Simulation summary

compound  space group  method  volume [Å³/atom]  measured
O2Zr  #62  HSE  14.4  O2Zr (P21/c): volume 11.70 Å³/atom (diffraction)